DFT results

| Compound | Symmetry | Functional | Bulk modulus [GPa] | experiment |
|---|---|---|---|---|
| Ba$_3$Sc$_2$ZrSO$_8$ | C2/m, #12 | PBEsol | 123 | - |
| Fe4Al3Ge | Im-3m | MACE-MPA-0 (machine-learned potential) | 165 | - |
| VFe$_4$AlSi$_2$ | R$\bar{3}$m, #166 | SevenNet-l3i5 (machine-learned potential) | 284 | - |
| Nb3Mo | Immm | SevenNet-0 (machine-learned potential) | 200 | Nb0.75Mo0.25 (alloy, Im-3m): bulk modulus 188.8 GPa (298 K, ultrasonic pulse superposition) |
| Zr$_2$CuZn$_6$ | P6/mmm, #191 | PET-OMAD-S (machine-learned potential) | 99 | - |
| Ir$_2$Si | Fm$\bar{3}$m, #225 | LDA | 288 | - |
| Ti$_3$Co$_6$NiPt$_2$ | C2/m, #12 | MACE-MPA-0 (machine-learned potential) | 213 | - |
| MgAgSb | P6$_3$mc, #186 | PET-OMAD-S (machine-learned potential) | 65 | - |